Simulation summary

Calculations on Ta2GeC [P63/mmc, no. 194] with r2SCAN meta-GGA yield a lowest zone-center optical phonon frequency (negative if imaginary) of 79.56 cm⁻¹.
Calculations on Ag4Br2I3Cl3 [Cm, no. 8] with HISS yield a DOS within ~0.4 eV of E_F of 0.487 states/eV per atom.
Calculations on CoNiAgIr [Pmm2] (+1% uniaxial strain along [010]) with r2SCAN meta-GGA yield a volume of 13.7 Å^3/atom.
With HSE06+D3(BJ), we obtain for InGeTe3 [P-31m] a theoretical band gap of 0.68 eV.
With DFT (PBEsol), we obtain for KAlS2 [I-42d, no. 122] a volume of 24.6 Å^3/atom.
Calculations on CdIn2Se2Te2 [C2] with r2SCAN meta-GGA (remark: doubtful) yield a one-third of the trace of the high-frequency dielectric tensor of 7.453 and a n_avg (long-wavelength limit, mean over directions) of 2.730.
Calculations on gallium(II) sulfide [R-3m, no. 166] (under uniaxial strain of -3% in the [11-20] direction, other dimensions fixed) with revPBE0 yield a theoretical minimum vertical band gap of 3.731 eV. In the lab, GaS (3-layer polytype, R-3m) shows a band gap of 2.55 eV (film, room-temperature photoluminescence).
Calculations on AgBGeO4 [I-4, no. 82] with DFT (PBEsol) (remark: doubtful: two programs disagree under PBEsol) yield a κ_L (⊥ c, 300 K) of 4.261 W/(m·K).
With MACE-MPA-0 (machine-learned potential), we obtain for SnHfO3 [R3m] a Hill-averaged shear modulus G_H of 54.18 GPa, an E_Hill of 142.0 GPa, a c11 of 228.8 GPa, a c12 of 108.6 GPa, a c13 of 77.55 GPa and a c33 of 165.1 GPa.
With r2SCAN+D3(BJ)+SOC, we obtain for Sc3In3Ga2N8 [P2/m] (+2.4% biaxial strain in the (010) plane) an elastic strain energy of 16.65 meV atom⁻¹ and an average in-plane normal stress (+ tensile, − compressive) of 9.497 GPa.
Calculations on TaCuZn2 [P4mm, no. 99] with DFT (PBEsol) yield an orientationally averaged ρλ figure of merit of 9.793 10⁻¹⁶ Ω m², an in-plane ρλ product of 8.199 10⁻¹⁶ Ω m², a ρλ along the c-axis of 16.02 10⁻¹⁶ Ω m², a Poisson's ratio from the Hill-averaged bulk and shear moduli of 0.306, an isotropic aggregate V_P of 4.567 km s⁻¹ and a v_t (polycrystal) of 2.415 km s⁻¹.
Calculations on VCo3Al2 [P4/mmm, no. 123] (under uniaxial strain of +2.4% in the [001] direction, other dimensions fixed) with HSE06 hybrid DFT yield a DOS within ~0.2 eV of E_F of 0.353 states/eV per atom, an electron spin polarization in an energy window around E_F of 34.59 % and a largest local spin magnetic moment μ_spin of 1.588 Bohr magnetons.
Calculations on YHfPdCu [F-43m, no. 216] with DFT (PBEsol) yield a volume of 18.7 Å^3/atom.
With HSE06 hybrid DFT, we obtain for CsKBe2Br6 [Cm, no. 8] a theoretical band gap of 5.60 eV.
Calculations on lithium indium oxide [R-3m, no. 166] with DFT (PBEsol) yield a static k value of 27.5.
Calculations on SrCaNCl [R3m] with DFT (PBEsol) yield a volume of 20.3 Å^3/atom.